| crystal | symmetry | theory | atomic volume [A^3/atom] | experimental value |
|---|---|---|---|---|
| orthorhombic ScRuGe | Pnma | r2SCAN | 16.7 | - |
| tetragonal BaCu<sub>4</sub>VO(PO<sub>4</sub>)<sub>4</sub> | P42<sub>1</sub>2 | r2SCAN+U | 12.2 | volume = 12.12 Å³/atom (diffraction) |